[HSE] orthorhombic Al4GaN5 (space group Immm): calculated energy band gap = 4.6 eV
[SOGGA11-X] tetragonal Na3CuCl4 (space group I-42m): calculated energy band gap = 5.5 eV
[r2SCAN+D4] In2Sb2SeSTe4 (space group P2/m): calculated energy band gap = 0.0 eV
[HSE] orthorhombic K2BaCdBiSb (space group I2_12_12_1): calculated energy band gap = 0.6 eV
[GW (G0W0 from HSE06)] orthorhombic Sc5Al3N8 (space group Pmmm): calculated energy band gap = 1.7 eV
[MS-PBEl] hexagonal manganese disilicide (space group P6_422): calculated energy band gap = 0.0 eV
[LDA] tetragonal LaAl4 (space group I4/mmm): calculated energy band gap = 0.0 eV
[HSE] CrB-type scandium monosilicide, at 5 GPa: calculated energy band gap = 0.0 eV; vs measured: ScSi (Cmcm) at ambient pressure: band gap 0 eV (metallic, no gap)
[HSE] orthorhombic MgCuO2 (space group Cmme), +3% [010] uniaxial strain, lateral dimensions fixed: calculated energy band gap = 0.0 eV
[HSE] orthorhombic Pb3C2Ge (space group Imm2): calculated energy band gap = 0.0 eV
[AM05] rhombohedral BaLa2SnO6 (space group R3): calculated energy band gap = 3.3 eV
[GGA-PBEsol] tetragonal BaMg2As2 (space group I4/mmm): calculated energy band gap = 0.4 eV
[r2SCAN+SOC] cubic tungsten triselenide (space group Pm-3m), +0.8% equibiaxial strain in (001): calculated energy band gap = 0.0 eV
[r²SCAN] orthorhombic TaNbPt (space group Fmmm), with the lattice vectors of TaNbCo: calculated energy band gap = 0.0 eV
[HSE] tetragonal HfAu (space group P4/mmm): calculated energy band gap = 0.0 eV
[HSE] trigonal Ta2V2CN (space group P-3m1): calculated energy band gap = 0.0 eV
[HSE] RuCu8 (space group I4/mmm), at 3 GPa: calculated energy band gap = 0.0 eV
[LDA] cubic Y3SnSb4 (space group Pm-3m): calculated energy band gap = 0.0 eV
[HSE] tetragonal MgNiIn (space group I4mm): calculated energy band gap = 0.0 eV
[HSE] hexagonal Pd2InAl (space group P6_3/mmc): calculated energy band gap = 0.0 eV
[LDA] trigonal MgCaPt2Al2 (space group P-3m1): calculated energy band gap = 0.0 eV
[PBEsol+DMFT] monoclinic Zr2Co2FeNi (space group C2/m), with the lattice vectors of Zr2Co2NiPd: calculated energy band gap = 0.0 eV
[WC] cubic rhenium(VI) oxide (space group Pm-3m), +1.5% [111] uniaxial strain: calculated energy band gap = 0.0 eV; vs measured: unstrained ReO3 (Pm-3m): band gap 0 eV (a metal, no gap)
[HSE] TiSi2C3 (space group P3m1), at 10 GPa: calculated energy band gap = 2.0 eV
[B1WC] tetragonal ScZrTaO6 (space group P4_2nm), -1.2% equibiaxial strain in (001): calculated energy band gap = 4.8 eV
[GGA-PBEsol] cubic Cu7Ge (space group Fm-3m), [110], [001] shear strain component = +0.75%: calculated energy band gap = 0.0 eV
[TASK] trigonal barium metatantalate (space group P-31m), -1.5% equibiaxial strain in (11-20): calculated energy band gap = 5.4 eV; vs measured: unstrained BaTa2O6 (orthorhombic): band gap 4.1 eV
[WC] tetragonal YFe2Si2 (space group I4/mmm): calculated energy band gap = 0.0 eV
[HISS+SOC] NiAs-type magnesium telluride (space group P6_3/mmc), +3% biaxial (11-20) strain at constant perpendicular cell length: calculated energy band gap = 1.5 eV; vs measured: unstrained MgTe (F-43m): band gap 3.6 eV
[evGW@r2SCAN] monoclinic AlBN2 (space group Pc), +1.5% [001] uniaxial strain: calculated energy band gap = 4.6 eV
[r²SCAN] rhombohedral Nb3MoO6 (space group R3): calculated energy band gap = 0.0 eV
[HSE] monoclinic RbNaO6 (space group C2/m): calculated energy band gap = 0.0 eV